Calculated properties

* NdCu4Be(0001) surface in P-6m2: r2SCAN surface energy 1.46 J/m2
* AlAsO3 in R-3: r²SCAN+rVV10 net moment 0.00 μB/atom
* W2GeAs3 in P-4m2: r2SCAN volume 16.9 Å³/atom
* α-GaGeTe, temperature: 300: HSE06+D3 lattice thermal conductivity along c at 300 K by the Boltzmann equation in HSE06 3.42 W/(m K)
* Sc6MgIr5(100) surface in Immm: r2SCAN work function 3.94 eV
* AgOCN in P2_1/m: optB86b-vdW volume 15.0 Å³/atom; vs expt.: volume 14.89 Å³/atom (diffraction)
* Ni3InSnSe2 in R-3m: PBEsol computed band gap 0.00 eV
* CaY2Se3 in P-3m1: r2SCAN energy of formation -2.12 eV/atom
* tetragonal chalcocite (Cu2S): HSEsol computed least direct gap 1.73 eV, density 6.09 g/cm³, energy above competing phases -28 meV/atom; vs expt.: density 5.93 g/cm³ (tetragonal, quenched high-pressure form, specific gravity); Cu2S (monoclinic low chalcocite, P21/c): smallest direct gap 1.28 eV (nanostructure, film, UV-visible reflectance)
* CsDyCdTe3 in Cmcm: HSEsol volume 36.6 Å³/atom
* Sr4In3Ge in Pmm2: r²SCAN, from the Fermi surface mean plasma frequency 1.39 eV
* Li2Pt3Ge in R-3m: G₀W₀@r²SCAN lifetime of electrons at 2 eV by G0W0 7.9 fs, inelastic mean free path of electrons at 2 eV by G0W0 6.5 nm, inelastic mean free path of electrons at 5 eV by G0W0 2.1 nm, lifetime of holes at 2 eV by G0W0 7.1 fs, inelastic mean free path of holes at 2 eV by G0W0 2.3 nm
* Y2CoAl8(103) surface in P4/mmm, no spin: r2SCAN surface energy 1.41 J/m2
* Ac3AlS6 in Cmc2_1: HSE06 computed least direct gap 3.35 eV
* Li2PdO3(10-1) surface in C2/m: r2SCAN surface energy 1.30 J/m2
* ZnScGaO4 in P4_322: r²SCAN+rVV10 density 5.27 g/cm³, energy above competing phases 43 meV/atom, cohesive energy 5.53 eV/atom
* ordered BeGeAs0.5P1.5 in C2: r²SCAN+rVV10 density 3.83 g/cm³, energy above competing phases 3 meV/atom, cohesive energy 4.02 eV/atom
* ordered Mg0.2Zn0.8O in C2/m: lattice dynamics at Γ (perturbation theory in HSE06, with r²SCAN's k-mesh correction) lowest optical vibration at Γ 128 cm⁻¹, highest vibration at Γ, without the longitudinal shift 540 cm⁻¹
* InAsSe in Pnma, temperature: 300, mass of: Se, mass: 240.0: Boltzmann equation in r²SCAN+rVV10, with Se's mass set to 240 share of the lattice thermal conductivity that is tunnelling between modes at 300 K by the Boltzmann equation in r2SCAN, with one element's mass changed 1.05 %, share of the heat-carrying phonons' scattering that is by four-phonon collisions at 300 K by the Boltzmann equation in r2SCAN, with one element's mass changed 11.8 %, free path beyond which half of the heat is carried at 300 K by the Boltzmann equation in r2SCAN, with one element's mass changed 47.5 nm, lattice thermal conductivity along a at 300 K by the Boltzmann equation in r2SCAN, with one element's mass changed 3.30 W/(m K), lattice thermal conductivity along b at 300 K by the Boltzmann equation in r2SCAN, with one element's mass changed 9.18 W/(m K), lattice thermal conductivity along c at 300 K by the Boltzmann equation in r2SCAN, with one element's mass changed 0.93 W/(m K)
* chalcopyrite MgSnAs2(101) surface in I-42d: r²SCAN+rVV10 surface energy 0.83 J/m2
* Ti4Cd3 in I4/mmm: r2SCAN root-mean-square Fermi velocity 4.00 10⁵ m/s, plasma frequency along a 3.81 eV, plasma frequency along b 3.81 eV, plasma frequency along c 3.32 eV
* MnSiO3 in P21/c: r²SCAN+U density 3.78 g/cm³, energy above competing phases -1 meV/atom; vs expt.: density 3.819 g/cm³ (primitive clinopyroxene)
* KTiPSe5 in C2/m: r²SCAN+rVV10 density 3.87 g/cm³, energy above competing phases -8 meV/atom, cohesive energy 3.75 eV/atom
* CrVO4-type FeVO4: HSE06, on the structure from r²SCAN+U electronic permittivity in HSE06 4.74
* Ti2V3C5 in C2/m: r2SCAN logarithmic mean energy of the phonons that couple in r2SCAN 31.1 meV, London penetration depth without defects in r2SCAN 59 nm, coherence length without defects in r2SCAN 26 nm, spread of the superconducting gap over the Fermi surface in r2SCAN 49 %, product of λ and the phonons' mean square energy in r2SCAN 1378 meV²
* Cd3(AsO4)2 in P2_1/c: HSE06 computed band gap 3.50 eV
* Sc2Co2Ni15 in P6_3/mmc: r2SCAN energy of formation -0.14 eV/atom
* RuGa2 in Fddd: HSE06 lattice thermal conductivity in its best direction at 300 K by the Boltzmann equation in HSE06 10.81 W/(m K)
* Sc3P2 in Pnma: r²SCAN+rVV10 net moment 0.00 μB/atom
* Ti2ZnO in Cmcm: r2SCAN ratio of the second-greatest to the greatest of the three principal plasma energies 0.98, share of sunlight that a flat surface absorbs 42 %, transmittance of daylight through a film 10 nm thick 20 %, plasmonic quality −ε1/ε2 at 633 nm 0.00, reflectance at 633 nm 53 %, contrast of the reflectance between polarisations at 633 nm 8 points
* Cd5Te4S in Imm2: HSE06 computed least direct gap 1.37 eV, computed band gap with spin-orbit coupling 1.16 eV
* La3MgN(111) surface in Pm-3m: PBEsol surface energy 0.93 J/m2